At the time-dependent r2SCAN level, Re6RuPt [P-6m2] shows a main peak of electron energy loss by TDDFT of 29.3 eV.

At the r2SCAN level, Cs2PdC2 [P-3m1] (temperature: 300) shows a lattice thermal conductivity in its best direction at 300 K by the Boltzmann equation in r2SCAN of 11.43 W/(m K), a mean lattice thermal conductivity with one isotope of each element at 300 K by the Boltzmann equation in r2SCAN of 4.64 W/(m K), a share of the heat-carrying phonons' scattering that is by four-phonon collisions at 300 K by the Boltzmann equation in r2SCAN of 16.9 %, a free path beyond which half of the heat is carried at 300 K by the Boltzmann equation in r2SCAN of 14.7 nm, a lattice thermal conductivity along a at 300 K by the Boltzmann equation in r2SCAN of 1.13 W/(m K) and a lattice thermal conductivity along b at 300 K by the Boltzmann equation in r2SCAN of 1.13 W/(m K).

At the HSE06 level, Cs2GeSnTe4 [C2] shows a calculated least direct gap of 1.15 eV.

At the r2SCAN+U, with HSE06's ε∞ level, CaFe2KNa2O12P3 [C2/c] shows a static permittivity of 10.0.

According to r2SCAN, magnesium nickel scandium nitride (MgNiSc3N4) [Cmcm] has a shear modulus of 113 GPa and a Young's modulus of 280 GPa.

At the r2SCAN level, gallium molybdenum oxide (GaMo4O6) [P4/mbm] shows a ratio of the second-greatest to the greatest of the three principal plasma energies of 0.32, a share of sunlight that a flat surface absorbs of 60 %, a transmittance of daylight through a film 200 nm thick of 0.00 %, a plasmonic quality −ε1/ε2 at 555 nm of 0.00, a reflectance at 555 nm of 34 % and a contrast of the reflectance between polarisations at 555 nm of 5 points.

At the r2SCAN level, Tl2Ti2O7 [P21] shows a volume of 11.9 Å³/atom.

According to r2SCAN+U, iron molybdenum oxide (FeMoO3) [R-3] has a lowest optical vibration at Γ of 180 cm⁻¹.

At the r2SCAN level, AsGeO6Y [P-31c] shows an energy of formation of -2.31 eV/atom.

According to r2SCAN, NaVS2 [C2/m] has a volume of 18.1 Å³/atom. When NaVS2 (R3m) is measured, the volume is 16.98 Å³/atom (diffraction).

According to PBEsol, with HSE06's band energies, moissanite-6H (silicon carbide) has an acoustic phonons' share of the holes' resistance, to the nearest 5% of 30 %, a momentum relaxation time of holes of 92 fs, a hole mobility along c, where the crystal is tetragonal, trigonal or hexagonal of 110 cm²/(V s), a hole mobility from full matrix elements, along the best axis of 140 cm²/(V s), a size of the Seebeck coefficient with 10¹⁸ holes per cm³, by that model of 550 μV/K and a holes' density-of-states mass on HSE06's bands of 2.02 mₑ.

At the PBEsol, with HSE06's band energies level, zinc beryllium selenide (ZnBe3Se4) [P3m1] (carriers: holes) shows an acoustic phonons' share of the holes' resistance, to the nearest 5% of 5 % and a holes' density-of-states mass on HSE06's bands of 0.79 mₑ.